Simulation summary

Ba7SrPb4Ti4O24 in R-3m / r2SCAN / net magnetic moment μ: 0.00 μ_B/atom
RbC$_9$ in Cmme, #67 / r2SCAN / net magnetic moment μ: 0.00 μ_B/atom
BeRu$_2$Ta in Fm$\bar{3}$m, #225 / r2SCAN / net magnetic moment μ: 0.00 μ_B/atom
Re$_4$YP$_2$ in P4$_2$/mnm, #136 / r2SCAN / net magnetic moment μ: 0.00 μ_B/atom
SrB$_2$F$_8$ in P$\bar{4}$n2, #118 / r2SCAN / net magnetic moment μ: 0.00 μ_B/atom
Ga$_5$BeSiBAs$_8$ in P$\bar{4}$2m, #111 / r2SCAN / net magnetic moment μ: 0.00 μ_B/atom
Ti3P in Cmcm / PBEsol / net magnetic moment μ: 0.00 μ_B/atom
CoTa$_3$ in P4/mmm, #123 / r2SCAN / net magnetic moment μ: 0.29 μ_B/atom
ZnRuHf$_2$ in Fm$\bar{3}$m, #225 / r2SCAN / net magnetic moment μ: 0.00 μ_B/atom
Al$_2$Sr$_3$O$_6$ in I4/mmm, #139 / r2SCAN / net magnetic moment μ: 0.00 μ_B/atom
Be$_3$Ir$_2$Ca in P6/mmm, #191 / PBEsol / net magnetic moment μ: 0.00 μ_B/atom
VMgO$_2$ in R$\bar{3}$m, #166 / r2SCAN / net magnetic moment μ: 0.00 μ_B/atom
Zr$_{12}$O$_{13}$ in Amm2, #38 / r2SCAN / net magnetic moment μ: 0.00 μ_B/atom
NaCs$_3$Ge$_9$ in P4, #75 / r2SCAN / net magnetic moment μ: 0.00 μ_B/atom
T2-Ta$_5$SiB$_2$ in I4/mcm, #140 / r2SCAN / net magnetic moment μ: 0.00 μ_B/atom
W2Ni3P in P63/mmc / r2SCAN (remark: the magnetic order is undecided) / net magnetic moment μ: 0.20 μ_B/atom
BeGeN$_2$ in Pna2$_1$, #33 / r2SCAN+rVV10 / net magnetic moment μ: 0.00 μ_B/atom
FeMnB$_2$ in Pmc2$_1$, #26 / r2SCAN / net magnetic moment μ: 1.09 μ_B/atom [experiment: FeMnB2 (alloy, Pnma): saturation moment per atom = 0.6816 μB (magnetometry)]
Ga$_2$HgO$_4$ in Fd$\bar{3}$m, #227 / r2SCAN+rVV10 / net magnetic moment μ: 0.00 μ_B/atom
LuLi$_2$NaF$_6$ in R3, #146 / r2SCAN / net magnetic moment μ: 0.00 μ_B/atom
SnTi$_3$N in Pm$\bar{3}$m, #221 / r2SCAN / net magnetic moment μ: 0.58 μ_B/atom
Al$_9$Pd$_4$O$_{16}$ in P$\bar{3}$m1, #164 / r2SCAN / net magnetic moment μ: 0.02 μ_B/atom
Ga$_2$Ta$_4$N in P4/mmm, #123 / r2SCAN / net magnetic moment μ: 0.00 μ_B/atom
WHfC$_2$ in P6$_3$/mmc, #194 / revTPSS / net magnetic moment μ: 0.00 μ_B/atom
CoWTi$_2$ in P4/mmm, #123 / r2SCAN (remark: the magnetic order is undecided) / net magnetic moment μ: 0.00 μ_B/atom
delta-TaN in Fm-3m / r2SCAN / net magnetic moment μ: 0.00 μ_B/atom
ordered In$_{0.8}$Ga$_{0.2}$N in P2$_1$, #4 / r2SCAN / net magnetic moment μ: 0.00 μ_B/atom
MnLa$_3$N$_5$ in I4/mcm, #140 / r2SCAN / net magnetic moment μ: 0.11 μ_B/atom
BeZr$_3$B$_5$ in Amm2, #38 / r2SCAN / net magnetic moment μ: 0.00 μ_B/atom
Al$_2$CO in Pna2$_1$, #33 / r2SCAN+rVV10 / net magnetic moment μ: 0.00 μ_B/atom
Ta$_2$ZrB$_6$ in P6/mmm, #191 / r2SCAN / net magnetic moment μ: 0.00 μ_B/atom
Ta$_2$SnY$_2$PbO$_{12}$ in P2/c, #13 / r2SCAN / net magnetic moment μ: 0.00 μ_B/atom